How well do first-principles methods describe C5H11PN2F4 (P-1)?

Volume
- calculated, r2SCAN+rVV10: 8.19 Å³/atom
- lab: 8.93 Å³/atom (173 K, diffraction)